DFT results

As$_{3}$Ca$_{5}$H [P6$_{3}$/mcm, No. 193]
functional: GLLB-SC
orientationally averaged effective hole mass (harmonic average): 0.262 m_e

BrCs$_{2}$F [R-3m, No. 166]
functional: PBE
theoretical density: 3.975 g/cm3
mean nearest-neighbour distance: 3.272 Å
unit cell dimension a: 4.702 Å
unit-cell parameter c: 23.87 Å
F-site bond length averaged over the 6 nearest neighbours: 3.166 Å

B1 AlN, -1% biaxial strain parallel to (001)
functional: MEAM (force field)
min. optical phonon freq. at Γ (imag. as negative): 380.5 cm⁻¹

ordered Sc$_{0.6}$In$_{0.4}$N [R-3m, No. 166]
functional: PET-OMAD-S+D3(BJ) (machine-learned potential)
min. optical phonon freq. at Γ (imag. as negative): 98.08 cm⁻¹

ordered Si$_{3.5}$Ge$_{1.5}$C$_{2}$ [Cm, No. 8], -1.5% uniaxial deformation along [001]
functional: PET-OMAD-S (machine-learned potential)
atomic volume: 13.9 Å3/atom

ordered NiGa$_{0.5}$Al$_{0.5}$ [P4/mmm, No. 123]
functional: SCAN
average DOS within approximately ±0.2 eV of the Fermi level: 0.423 states/eV per atom
average Fermi velocity: 6.930 10⁵ m/s

C$_{2}$GaGeRe$_{4}$Y$_{2}$ [Amm2, No. 38]
functional: WC
average DOS within approximately ±0.2 eV of the Fermi level: 0.419 states/eV per atom

Heusler MnNi$_{2}$Sn, -2.25% biaxial strain parallel to (111)
functional: PBEsol
atomic volume: 12.9 Å3/atom
expt.: unstrained MnNi2Sn (Fm-3m): volume = 13.85 Å³/atom (diffraction)

As$_{2}$BaPd$_{2}$ [C2/m, No. 12]
functional: PBE
Pd-site bond length averaged over the 4 nearest neighbours: 2.595 Å

Al$_{6}$CoIr$_{5}$ [Cmmm, No. 65], +1% uniaxial deformation along [100]
functional: PET-OMat-S (machine-learned potential)
atomic volume: 13.5 Å3/atom

ordered W$_{0.5}$Mo$_{0.5}$Te$_{2}$ [P-3m1, No. 164], +1.5% biaxial strain parallel to (0001)
functional: HSE06@PBE
calculated energy gap: 1.05 eV

O$_{6}$SnSr$_{2}$Ti [I4/m, No. 87], +2.4% biaxial strain parallel to (001)
functional: PBE
atomic volume: 13.4 Å3/atom

BaO$_{2}$STi [Pm, No. 6], -1.6% uniaxial deformation along [010]
functional: PBE
unit cell dimension a: 4.949 Å
lattice parameter b: 3.726 Å
unit-cell parameter c: 5.024 Å
theoretical density: 4.468 g/cm3
mean nearest-neighbour distance: 2.109 Å
minimum first-shell distance around O: 1.743 Å

6H-CSi [P6$_{3}$mc, No. 186], +1% biaxial strain parallel to (0001)
functional: PBEsol
orientationally averaged effective hole mass (harmonic average): 0.615 m_e
E$_{strain}$: 3.720 meV per atom
average in-plane stress (tensile positive): 5.719 GPa
expt.: CSi (6H, P63mc): hole mass = 1 m_e (p-type, Hall measurements)

Au$_{5}$Pd$_{3}$Sn$_{8}$ [P-3m1, No. 164]
functional: PBEsol
atomic volume: 21.3 Å3/atom

CNTiW [P-3m1, No. 164], -1.5% biaxial strain parallel to (0001)
functional: WC
electronic density of states at the Fermi level N(E$_{F}$): 0.675 states/eV per atom

CdHg$_{2}$SeTe$_{2}$ [P3m1, No. 156], under +1.8% shear between [1-100] and [11-20]
functional: Stillinger-Weber (force field)
remark: without LO-TO splitting
highest-frequency Γ mode without LO–TO splitting: 238 cm⁻¹

NbS$_{2}$Te$_{2}$W [P-6m2, No. 187]
functional: rev-vdW-DF2
atomic volume: 21.9 Å3/atom

SeBr [Aea2], +1.6% biaxial strain in the (010) plane
functional: rSCAN
calculated energy gap: 1.04 eV

Ag$_{2}$O$_{10}$V$_{3}$Y$_{2}$ [I4/mmm, No. 139]
functional: r2SCAN
largest atomic spin magnetic moment: 0.970 μB

O$_{6}$PbSnTi$_{2}$ [P4mm, No. 99]
functional: PBE
orientationally averaged effective hole mass (harmonic average): 0.582 m_e
G$_{Hill}$: 35.91 GPa
VRH-averaged elastic modulus E: 90.27 GPa
elastic stiffness constant C$_{11}$: 209.0 GPa
elastic stiffness constant C$_{12}$: 33.98 GPa

ordered TiSi$_{0.5}$Ge$_{0.5}$ [Pmmm, No. 47]
functional: PBEsol
atomic volume: 14.8 Å3/atom

MnPd2As [Fm-3m]
functional: PBEsol
average DOS within approximately ±0.2 eV of the Fermi level: 0.380 states/eV per atom
average Fermi velocity: 5.539 10⁵ m/s
spin polarisation of the electronic states near the Fermi level: 10.79 %
largest atomic spin magnetic moment: 3.853 μB

InN$_{8}$Sc$_{6}$Y [C2/m, No. 12], +3% biaxial strain parallel to (001)
functional: PBEsol
orientationally averaged effective hole mass (harmonic average): 0.377 m_e
E$_{strain}$: 25.09 meV per atom
average in-plane stress (tensile positive): 10.87 GPa

MgS [P63mc], at 12 GPa
functional: PBEsol
atomic volume: 19.4 Å3/atom
expt.: MgS (Fm-3m) at ambient pressure: volume = 17.61 Å³/atom (diffraction)

ordered W$_{0.5}$Mo$_{0.5}$O$_{3}$ [Pm, No. 6]
functional: rev-vdW-DF2
atomic volume: 12.7 Å3/atom

Pt2Si [P-62m], -1.5% biaxial strain in the (0001) plane
functional: PBEsol
unit cell dimension a: 6.390 Å
unit-cell parameter c: 3.634 Å
theoretical density: 16.22 g/cm3
mean nearest-neighbour distance: 2.401 Å
minimum first-shell distance around Pt: 2.350 Å
longest center-to-vertex distance in the Pt coordination polyhedron: 2.848 Å
expt.: unstrained Pt2Si (hP9, P-62m): a = 6.43 Å; unstrained Pt2Si (β, Fe2P type, P-62m): density = 16.271 g/cm³ (X-ray density)

Ti3NbO8 [P2/m]
functional: LDA
remark: doubtful: it includes the strain energy of another functional's geometry
E$_{f}$: -3.27 eV per atom

ordered In$_{0.75}$Ga$_{0.125}$Al$_{0.125}$N [Pm, No. 6], -1% biaxial strain parallel to (001)
functional: GFN1-xTB (tight binding)
atomic volume: 15.9 Å3/atom

Al$_{2}$As$_{3}$Ga [Imm2, No. 44]
functional: PBEsol
longest center-to-vertex distance in the As coordination polyhedron: 2.460 Å

GaAlAsSb [R3m]
functional: SevenNet-l3i5 (machine-learned potential)
G$_{Hill}$: 24.53 GPa
VRH-averaged elastic modulus E: 63.66 GPa
elastic stiffness constant C$_{11}$: 88.92 GPa
elastic stiffness constant C$_{12}$: 36.83 GPa
elastic stiffness constant C$_{13}$: 31.58 GPa
elastic stiffness constant C$_{33}$: 94.21 GPa

Sn2Ge2SSe3 [Pm], at 3 GPa
functional: TPSS
calculated energy gap: 0.32 eV